Calculated properties

Formula, Symmetry, experiment, Functional, Result
UNpAlB6, Pbam, -, DFT-r2SCAN, V/N 10.8 Å^3/atom
tetragonal BaLa2MnS5, #140, -, DFT-r2SCAN, magnetic moment 0.00 μ_B/atom
Pd6Ge2P, P-62m, -, DFT-r2SCAN, energy released upon reaction with solid S 0.44 eV atom⁻¹
chalcopyrite LiGaTe2, -, -, a fit to the RPA's screening (on r2SCAN's bands), reciprocal screening length 1.11 Å⁻¹
rhombohedral NaEuS2, #166, -, DFT-r2SCAN, ρ 4.17 g/cm3; cohesion energy 4.09 eV atom⁻¹; density of states at the Fermi level 0.63 per eV per atom
LuBN2, I-42d, -, DFT-HSE06, calculated direct band gap 2.91 eV
trigonal VWC, #156, -, DFT-r2SCAN, ρ 11.77 g/cm3; ΔE vs. competing phases 91 meV/atom; cohesion energy 7.08 eV atom⁻¹; density of states at the Fermi level 0.45 per eV per atom
tetragonal Hf2N2Te, #139, -, r2SCAN+rVV10, V/N 16.9 Å^3/atom
monoclinic K2CrCl4, #14, -, DFT-r2SCAN, magnetic moment 0.00 μ_B/atom
monoclinic Fe2GaF3, #5, -, r2SCAN+U, V/N 16.8 Å^3/atom
tetragonal CsAlF4, #88, CsAlF4 (P-62m): volume 16.12 Å³/atom (diffraction), r2SCAN+rVV10, V/N 19.1 Å^3/atom
orthorhombic Re2Rh, #63, -, DFT-r2SCAN, magnetic moment 0.00 μ_B/atom
rhombohedral MnRhO3, #146, -, DFT-HSE06, magnetic moment 0.80 μ_B/atom
tetragonal LuPt4Si2, #136, -, DFT-PBE, ρ 14.48 g/cm3; cohesion energy 5.98 eV atom⁻¹; density of states at the Fermi level 0.49 per eV per atom
MoSeS, P-3m1, -, r2SCAN+D4, ρ 5.89 g/cm3; ΔE vs. competing phases 10 meV/atom
Ba2HfZrO6, Fm-3m, -, DFT-r2SCAN, magnetic moment 0.00 μ_B/atom
YPtAs, P63/mmc, -, the RPA on formation and cohesion (on PBEsol's orbitals), RPA formation energy -1.32 eV atom⁻¹
orthorhombic LiVPO4, #63, -, PBE+U, E_form -2.55 eV atom⁻¹
tetragonal V5N4, #87, -, DFT-r2SCAN, ρ 6.06 g/cm3; ΔE vs. competing phases 95 meV/atom; cohesion energy 5.90 eV atom⁻¹; density of states at the Fermi level 0.55 per eV per atom
triclinic Fe2AlTiO6, #1, -, r2SCAN+U, calculated direct band gap 1.12 eV
monoclinic Cs3Na2Au3S4, #10, -, r2SCAN+rVV10, ρ 5.19 g/cm3; cohesion energy 3.29 eV atom⁻¹
monoclinic Mn3VPN5, #4, -, a test of r2SCAN's magnetic order (no splitting calculated), average altermagnetic splitting ⟨ΔE⟩ from HSE06 0.000 eV
GdB2C, Cmmm, -, DFT-r2SCAN, site magnetic moment (max.) 6.91 Bohr magnetons; magnetic polarization J 0.00 T; magnitude of the spin polarisation P at the Fermi energy 0.0 %; ferromagnetic stabilization energy relative to the lowest competing magnetic order -12.1 meV per magnetic atom
Li5AuO4, C2/m, -, r2SCANh, calculated band gap 3.45 eV